Simulation summary

| Crystal | Symmetry | System | Functional | Remark | Result | measured |
|---|---|---|---|---|---|---|
| NaLuTe2 | No. 166 | gap: HSE06, wavelength: 589, thickness: 500 | r2SCAN with independent particles and HSE06's gap | - | difference in optical absorption threshold between polarizations 0.11 eV; absorption coefficient at 589 nm 0.00 per μm; maximum theoretical power conversion efficiency (PCE) of a solar absorber layer 500 nm thick 1.4 %; independent-particle electronic dielectric constant 6.53 | - |
| Al2O3: α-Al2O3 with 1 C, 2 O and 2 H added, and 1 Al removed, in charge state −1, structure 578d73 | - | - | Our DFT code (PBEsol) | - | energy difference ΔE with respect to the starting configuration -2.52 eV | - |
| sodium hexafluoroplumbate(IV) | No. 162 | - | r2SCAN+rVV10 | - | formation enthalpy -2.5 eV/atom | - |
| lithium niobite (LiNbO2) | - | - | r2SCAN meta-GGA | - | mean atomic volume 10 Å³ per atom | volume = 9.66 Å³/atom (diffraction) |
| LuRe2BC | Cmcm | interstitial H | DFT-LDA | - | H binding energy (one added atom) -0.53 eV; V(host + one H atom) − V(host) 1.9 Å³; change in total cell magnetisation on addition of one hydrogen atom 0.00 μB | - |
| lithium metaborate | No. 122 | - | HSE06 hybrid DFT | - | theoretical band gap 9.2 eV | LiBO2 (P21/c): optical gap = 7.56 eV (vacuum-UV transmission cutoff) |
| KAu(IO3)4 | No. 5 | - | r2SCAN meta-GGA | - | mean atomic volume 16 Å³ per atom | - |
| Ca3CdS4 | No. 12 | neutral cadmium vacancy defect | r2SCAN+rVV10 | - | change in total supercell magnetisation on introducing a vacancy 0.00 μB | - |
| ZrMoP | No. 189 | (11-21) slab | GGA-PBE | - | E_surf 2.1 J m-2 | - |
| Y2CuO2I3 | No. 11 | no spin | r2SCAN+rVV10 | - | mean atomic volume 25 Å³ per atom | - |
| Nd2AuSi3 | No. 44 | (110) slab | r2SCAN meta-GGA | - | E_surf 1.2 J m-2 | - |
| CaPd5 | No. 65 | - | r2SCAN meta-GGA | - | mean atomic volume 16 Å³ per atom | CaPd5 (P6/mmm): volume = 16.15 Å³/atom (diffraction) |
| Cu2P2Cl | No. 14 | - | r2SCAN+rVV10 | - | mean atomic volume 17 Å³ per atom | - |
| ZnGa2Sn2S8 | No. 81 | - | r2SCAN+rVV10 | - | mean atomic volume 23 Å³ per atom | - |
| PtIn2 | No. 140 | - | GGA-PBE | - | net spin moment 0.0 Bohr magnetons per atom | - |
| 10 µm of 2H-C, doped to 1e16 cm⁻³ | - | - | VASP (PBE) | an upper limit | log₁₀ of the tunnelling current density J_t at the breakdown voltage -20 A/cm² | - |